ZnSnF6 (R-3) was studied in r2SCAN+rVV10, where its bulk modulus K equals 37 GPa.
In the lab, CaZnF4 (I41/a) shows a volume of 13.00 Å³/atom (diffraction). Within r2SCAN, CaZnF4 (Cmc21) is found to have a V/N of 12.8 Å3/atom.
Within r2SCAN, Hf2Co2Ni5 (C2/m) is found to have a calculated band gap E_g of 0.00 eV.
Within r2SCAN, orthorhombic YReFe11 (Imm2) is found to have a V/N of 13.3 Å3/atom.
monoclinic NiIr2Se4 (C2/m) was studied in r2SCAN, where its V/N equals 19.0 Å3/atom.
Within Boltzmann equation in PET-MAD, on a structure that the potential relaxed and DFT didn't, orthorhombic CaHfO3 (Pnma) (temperature: 300) is found to have a coherence fraction κ_C/κ_L at room temperature (MLIP, BTE) of 10.00 %, a relative weight of the four-phonon channel in the scattering of phonons that carry heat, from MLIP-based Boltzmann transport at room temperature of 7.0 %, a Λ at κ_cum/κ_L = 0.5 (MLP-based phonon BTE, 300 K) of 18.9 nm, a lattice thermal conductivity κ_a at room temperature (Boltzmann transport, ML potential) of 4.22 W/(m·K), a κ_lat along the b axis at room temperature from the phonon Boltzmann equation with a machine-learned potential of 5.22 W/(m·K) and a lattice thermal conductivity along [001] at room temperature obtained by solving the BTE with MLIP force constants of 5.98 W/(m·K).
Experiment gives NiFe2O4 (Fd-3m) an ordered moment of 4.73 μB (for Fe, octahedral site, neutron diffraction). Experiment gives NiFe2O4 (spinel, Fd-3m) a saturation magnetisation of 0.34 T (293 K). inverse spinel nickel ferrite (Imma) was studied in r2SCAN+U, where its largest atomic magnetic moment equals 3.96 μB and its magnetization equals 0.32 T.
Within r2SCAN, rhombohedral Mn6Fe7(02-21) surface (R-3m) is found to have a surface energy per unit area of 2.17 J/m2.
Within the RPA on the spins' coupling (on r2SCAN+U's orbitals), monoclinic CuHfF6 (C2/m) (remark: too small to rank the orders) is found to have a RPA ferromagnetic stabilization energy of 1 meV per magnetic atom.
Within r2SCAN, tetragonal TaCu3 (P4/mmm) is found to have a V/N of 13.1 Å3/atom.
Within G0W0 with spin-orbit coupling, alpha-Ga4GeO8 is found to have a calculated band gap E_g of 5.00 eV.
Within r2SCAN, trigonal Nb3Fe8Al (P3m1) is found to have a largest atomic magnetic moment of 3.19 μB, a magnetization of 0.00 T, a Fermi-level spin polarization magnitude of 0.00 % and a magnetic energy difference ΔE = E_other − E_FM (lowest-energy other order) of -35 meV per magnetic atom.
NiAs-type platinum monobismuthide (P63/mmc) was studied in r2SCAN, where its volumetric mass density equals 14.58 g/cc, its energy relative to competing phases equals -54 meV atom⁻¹, its atomization energy per atom equals 4.26 eV per atom and its N(E_F) equals 0.44 per eV per atom.
hexagonal Ti4GeN3 (P63/mmc) was studied in r2SCAN, where its shear modulus μ equals 141 GPa and its Young's modulus E equals 350 GPa.
Within r2SCAN, rhombohedral Cs2B12I12 (R-3) is found to have a calculated band gap E_g of 2.05 eV.
tetragonal MnAl3(112) surface (I4/mmm) was studied in r2SCAN, where its work function Φ equals 4.25 eV.
orthorhombic Mn2Pt5Ga (Cmmm) was studied in r2SCAN, where its calculated band gap E_g equals 0.00 eV.
Within G0W0 from r2SCAN, monoclinic SrBiO3 is found to have a lowest direct r2SCAN+G0W0 bandgap of 2.12 eV and an energy difference between the lowest direct and fundamental quasiparticle gaps (G₀W₀, r²SCAN starting point) of 0.82 eV.
Measurements on CaZn2 (Imma) find a formation enthalpy of -22.5 kcal/mol (298 K). CaZn2 (P63/mmc) was studied in r2SCAN, where its formation energy equals -0.30 eV per atom.
Within r2SCAN+rVV10, Ca3Bi2O (Cmcm) is found to have a bulk modulus K of 46 GPa.
cubic BaPtGe(100) surface (P213) was studied in r2SCAN, where its surface energy per unit area equals 0.95 J/m2.
trigonal SbTe (P-3m1) was studied in r2SCAN+rVV10, where its bulk modulus K equals 33 GPa.
rhombohedral MgHgTe2 (R3m) was studied in r2SCAN+rVV10, where its V/N equals 34.0 Å3/atom.
Within r2SCAN, Th3Pd2Si4 (C2/m) is found to have a volumetric mass density of 8.95 g/cc, an energy relative to competing phases of -22 meV atom⁻¹, an atomization energy per atom of 5.93 eV per atom and a N(E_F) of 0.40 per eV per atom.